Calculated properties

Formula, Case, Functional, Volume per atom [Å³/atom], experimental value
hexagonal Pd2Si, +2.4% [1-100] uniaxial strain, LAK, 14.9, unstrained Pd2Si (P-62m): volume = 13.94 Å³/atom (diffraction)